Simulation summary

PBE+D3 predicts that ordered InP<sub>0.5</sub>Sb<sub>0.5</sub> in P-4m2, no. 115 (remark: without LO-TO splitting) has a highest Γ-point phonon frequency of 273 1/cm.

WC predicts that half-Heusler LiMgP in F-43m (remark: without LO-TO splitting) has a highest Γ-point phonon frequency of 345 1/cm.

GGA-PBEsol predicts that antiperovskite Sc3AlC in Pm-3m (remark: without LO-TO splitting) has a highest Γ-point phonon frequency of 461 1/cm.

GGA-PBEsol predicts that IK in Fm-3m, no. 225 (P = 4 GPa) (remark: without LO-TO splitting) has a highest Γ-point phonon frequency of 151 1/cm. As measured, IK (Fm-3m) has a highest zone-centre phonon of 101 cm⁻¹ (film, far-infrared transmission).

PET-OMAD-S (machine-learned potential) gives rutile O<sub>2</sub>Sn (remark: without LO-TO splitting) a highest Γ-point phonon frequency of 724 1/cm. When it is measured, the highest zone-centre phonon is 779.5 cm⁻¹ (rutile, powder, 80 K, Raman spectroscopy).

rev-vdW-DF2 gives L12 Pd<sub>3</sub>Sc (remark: without LO-TO splitting) a highest Γ-point phonon frequency of 213 1/cm.

GGA-PBEsol predicts that LiAu3 in Pm-3m (remark: without LO-TO splitting) has a highest Γ-point phonon frequency of 303 1/cm.

MACE-MPA-0 (machine-learned potential) gives TaTiW2 in P4/mmm (remark: without LO-TO splitting) a highest Γ-point phonon frequency of 227 1/cm.

GGA-PBEsol gives rock-salt CTa in Fm-3m, no. 225 (P = 15 GPa) (remark: without LO-TO splitting) a highest Γ-point phonon frequency of 606 1/cm.

MACE-MPA-0 (machine-learned potential) predicts that NiTa<sub>3</sub> in Pm-3m, no. 221 (remark: without LO-TO splitting) has a highest Γ-point phonon frequency of 122 1/cm.

PET-OMAD-S (machine-learned potential) predicts that antifluorite Li2S in Fm-3m (at 10 GPa) (remark: without LO-TO splitting) has a highest Γ-point phonon frequency of 481 1/cm. Experiment gives Li2S (Fm-3m) at ambient pressure a highest zone-centre phonon of 373 cm⁻¹ (powder, Raman spectroscopy).

PET-OMAD-S (machine-learned potential) gives KBi2 in Fd-3m (remark: without LO-TO splitting) a highest Γ-point phonon frequency of 100 1/cm.

r²SCAN predicts that BInNSb in R3m, no. 160 (remark: without LO-TO splitting) has a highest Γ-point phonon frequency of 883 1/cm.

WC predicts that MgSe<sub>3</sub>Zn<sub>2</sub> in I-4m2, no. 119 (remark: without LO-TO splitting) has a highest Γ-point phonon frequency of 328 1/cm.

GGA-PBEsol gives RbBi2 in Fd-3m (remark: without LO-TO splitting) a highest Γ-point phonon frequency of 91 1/cm.

GGA-PBEsol predicts that RuSiV in F-43m, no. 216 (remark: without LO-TO splitting) has a highest Γ-point phonon frequency of 292 1/cm.

r²SCAN predicts that ordered Ta<sub>0.5</sub>Nb<sub>0.5</sub>N in P-6m2, no. 187 (remark: without LO-TO splitting) has a highest Γ-point phonon frequency of 622 1/cm.

rev-vdW-DF2 gives SrCP2 in R-3m (remark: without LO-TO splitting) a highest Γ-point phonon frequency of 1257 1/cm.

EAM (force field) predicts that alpha-Ti in P6<sub>3</sub>/mmc, no. 194 (remark: without LO-TO splitting) has a highest Γ-point phonon frequency of 289 1/cm.

PET-MAD-S 1.6 (machine-learned potential) predicts that AlMo<sub>3</sub> in P4/mmm, no. 123 (remark: without LO-TO splitting) has a highest Γ-point phonon frequency of 326 1/cm.

GGA-PBE predicts that 1T-PdTe<sub>2</sub> ((0001)-plane biaxial strain: +2.4%, cell clamped out of plane) (remark: without LO-TO splitting) has a highest Γ-point phonon frequency of 166 1/cm.

GFN1-xTB (tight binding) predicts that diamond cubic Sn (remark: without LO-TO splitting) has a highest Γ-point phonon frequency of 213 1/cm. Experiment gives Sn (diamond cubic (alpha-Sn), Fd-3m) a highest zone-centre phonon of 198 cm⁻¹ (film, 300 K, Raman spectroscopy).

GGA-PBEsol predicts that CdGeN2 in R-3m (remark: without LO-TO splitting) has a highest Γ-point phonon frequency of 595 1/cm.

GGA-PBEsol predicts that AsNb in I4<sub>1</sub>md, no. 109 (P = 5 GPa) (remark: without LO-TO splitting) has a highest Γ-point phonon frequency of 287 1/cm. As measured, AsNb (non-centrosymmetric body-centred tetragonal (AsNb type), I41md) at ambient pressure has a highest zone-centre phonon of 268.2 cm⁻¹ (single crystal, 300 K, polarized micro-Raman).